crystal	symmetry	case	method	remark	average volume per atom [Å³ per atom]	expt.
TiNbSb	P4/nmm	-	HSEsol+SOC	-	17.9	-
Cu₅Co₇	P3m1	-	PET-OMat-S (machine-learned potential)	-	11.2	-
Hg₂PbSiAs₄	I4̄2m	-	PET-OMat-S (machine-learned potential)	-	28.2	-
ordered YSi₁.₂₅Ge₀.₇₅	C2	-	HSE06 hybrid DFT	-	20.1	-
Mg3RuPd2InPb2	Amm2	-	PET-MAD-S 1.6 (machine-learned potential)	-	19.3	-
lead zirconium oxide	Amm2	uniaxial strain ε = +1.5% along [001]	r2SCAN+SOC	-	14.8	unstrained PbZrO3 (Amm2): volume = 14.36 Å³/atom (diffraction)
Li2Cu2CrTe4	C2/m	-	r2SCAN meta-GGA	-	22.8	-
CrIrGa	P3m1	-	GGA-PBEsol	doubtful	13.3	-
Ta₂WGe₂	P4/mbm	under biaxial strain of +3% in the (001) plane	PET-OMAD-S (machine-learned potential)	-	16.2	-
Sr₄AuZn₃	Pmm2	under biaxial strain of -2% in the (001) plane	GGA-PBEsol	-	29.2	-
Ti₄CrS₄	I4/m	-	optPBE-vdW	-	15.9	-
RbTaP₂O₈	C2/m	uniaxial strain ε = +0.5% along [001]	HSE06 hybrid DFT	-	16.4	-
tin(IV) sulfide	Fd3̄m	-	DFT-LDA	-	22.3	-
La2PdAs2	P63/mmc	at 0.5 GPa	GGA-PBEsol	-	24.4	-
Ag₂ZnSiSSe₃	Cm	under biaxial strain of -2.4% in the (001) plane	r2SCAN meta-GGA	-	23.0	-
LaCo₂Ge₂	I4/mmm	-	r2SCAN meta-GGA	-	17.0	-
D03 triiron silicide	-	uniaxial strain ε = +1.2% along [001]	GGA-PBEsol	-	10.6	unstrained Fe3Si (Fm-3m): volume = 11.34 Å³/atom (diffraction)
YHf₂Al₄	I4/mmm	-	MACE-MPA-0 (machine-learned potential)	-	19.8	-
ScFeAl₂	Cmcm	non-spin-polarized	GGA-PBEsol	-	15.6	-
Ta₂PdS₆	C2/m	under biaxial strain of +1.5% in the (001) plane	rVV10	-	20.6	unstrained Ta2PdS6 (C2/m): volume = 19.25 Å³/atom (diffraction)
InSnBi	P4̄3m	-	r2SCAN meta-GGA	-	31.9	-
MnP-type vanadium monosulfide	-	uniaxial strain ε = +1.6% along [100]	r2SCAN meta-GGA	-	13.6	unstrained VS (Pnma): volume = 14.11 Å³/atom (diffraction)
Pb₂MnTe₄	R3̄m	-	rev-vdW-DF2	-	31.3	-
Ga₃AlN₂As₂	Pm	-	r2SCAN meta-GGA	-	16.2	-